With HSE06, we obtain for NaAuSb2I8 (No. 12) a theoretical Eg of 2.0 eV.
With r2SCAN+rVV10, we obtain for Mg2Sb (No. 164) a conduction-band density of states effective mass of 0.86 m₀, a m*e along the lightest axis of 0.21 m₀, an electron effective mass in the heaviest direction of 0.34 m₀, a splitting between the lowest and next conduction bands at the conduction band minimum of 0.59 eV, a hole DOS mass of 0.55 m₀ and an effective hole mass mh* along the direction of smallest mass of 0.09 m₀.
Calculations on Pd5AlP (No. 123) with r²SCAN yield a theoretical Eg of 0.0 eV.
Calculations on HfZr2Zn (No. 123) with PBEsol yield a ρ of 8.82 g/cm^3 and a DOS at the Fermi level of 1.12 per eV per atom.
When BiSBr (Pnma) is measured, the band gap is 1.95 eV (experimental value quoted from Springer Materials). Calculations on BiSBr (P3m1) with G0W0 with spin-orbit coupling yield a theoretical Eg of 1.7 eV.
Calculations on GeAs2Te4 (No. 166) with r2SCAN+rVV10 yield a formation energy of 0.0 eV/atom.
With r²SCAN, we obtain for Y2RhH2 (No. 139) a cell volume per atom of 15 Å³ per atom.
With r2SCAN+rVV10, we obtain for LiTl2IrCl6 (P-3m1) a net magnetic moment μ of 0.0 μB/atom.